Crystal & Symmetry & System & Theory & Remark & Magnetic moment per atom [μB per atom] & expt. \\
\hline
Co1 Hf1 Ni1 Si2 & I-4m2 & - & PBE & - & 0.13 & - \\
Pt2 Se6 V1 & C2/m & - & PBE+D3(BJ) & - & 0.16 & - \\
SrRuO3 & I4/mcm & - & HSE06 & - & 0.40 & SrRuO3 (orthorhombic distorted perovskite (GdFeO3 type), Pnma): saturation moment per atom = 0.28 μB (high-field magnetization) \\
MnSbSe2I & C2/m & - & PBEsol & - & 1.00 & - \\
Au1 Co1 Fe2 & Pmmm & - & LDA & - & 1.74 & - \\
Fe1 Ni1 & C2/m & (1 0 0) surface plane, 16.5 Å thick & PBE & - & 1.66 & - \\
L12 Fe$_3$Pd & - & - & PBE & - & 2.14 & - \\
Ge4 Mn6 Sn2 Y1 & P-6m2 & - & revPBE & - & 0.94 & - \\
Sm & R-3m & (0001) surface, 6.1 Å film & WC & doubtful & 6.54 & - \\
Ni2 Pd1 & P-3m1 & (11-20) surface plane, 3.9 Å thick & PBEsol & - & 0.65 & - \\
Mn1 Sn2 & I4/mcm & (1 0 1) surface plane, 10.3 Å thick & PBE & - & 0.84 & - \\
Co & - & (110) thin film, slab thickness of about 8 Å & r2SCAN & - & 1.85 & - \\
orthorhombic YNiO$_3$ & - & - & PBE & - & 0.19 & - \\
rutile MoO2 & P42/mnm & (100) surface, 11.7 Å film & optB88-vdW & - & 0.57 & - \\
C2 Cr1 Ta1 & R-3m & (10-10) surface plane, 4.4 Å thick & PW91 & - & 0.16 & - \\
Co3Si & P63/mmc & (0001) surface, 7.9 Å film & LDA & - & 0.79 & - \\
Bi1 Mn1 & P6$_3$/mmc & (10-10) surface plane, 3.7 Å thick & PBEsol & - & 1.78 & - \\
C40 VSi$_2$ & P6$_4$22 & (0001) surface plane, 10.6 Å thick & PBEsol & - & 0.20 & - \\
Nb1 O4 V1 & Pmn2$_1$ & - & r²SCAN+rVV10 & - & 0.27 & - \\
Ge1 Mn1 & P2$_1$3 & - & PBE & - & 0.99 & saturation moment per atom = 1 μB (cubic B20 (FeSi type), ceramic, high-field magnetisation) \\
S4 Ti1 V1 & P2/m & 2D sheet, 2 monolayers & LDA (VWN) & - & 0.00 & - \\
Mn1 P1 & - & (100) thin film, ca. 8 Å thick, outermost phosphorus exchanged for arsenic & PBE & - & 1.17 & - \\
BaCo2As2 & I4/mmm & (101) surface, 7.4 Å film & PBEsol & - & 0.00 & - \\
Ca1 O6 Ru1 Sr1 Zr1 & I-4 & - & PBEsol & - & 0.20 & - \\